{"formula": "CaZn2O3", "sg": "I-4m2", "xc": "rigid-ion Morse (force field)", "elastic constant C44 [GPa]": 1.94, "Poisson's ratio (Voigt–Reuss–Hill average)": 0.461, "longitudinal acoustic velocity (polycrystalline average) [km/s]": 5.451, "transverse sound velocity vt of the polycrystalline aggregate [km/s]": 1.459, "θD from elastic constants [K]": 207.8}
{"formula": "ordered Hf0.5Ti1.5Pb", "sg": "P-3m1", "case": "fixed HfTi3Sn2 cell", "xc": "MS-B86bl", "remark": "doubtful: the average over energy may be far from the value at the Fermi level itself, and can even change the other way", "DOS within ~0.4 eV of EF [states/eV per atom]": 0.870}
{"formula": "LaF3", "sg": "P63/mmc", "xc": "PBEsol", "volumetric mass density [g cm⁻³]": 6.046, "mean nearest-neighbour distance [Å]": 2.394, "a [Å]": 4.129, "lattice parameter c [Å]": 7.287, "mean distance d_avg of the 11 nearest atoms from the La site [Å]": 2.553, "expt.": "a = 4.148, c = 7.354 Å (diffraction); LaF3 (P-3c1): density = 5.9 g/cm³ (293 K)"}
{"formula": "IrCo4Ni2", "sg": "R3m", "case": "-3% biaxial strain in the (0001) plane", "xc": "r2SCAN", "calculated VBM–CBM gap [eV]": 0.00}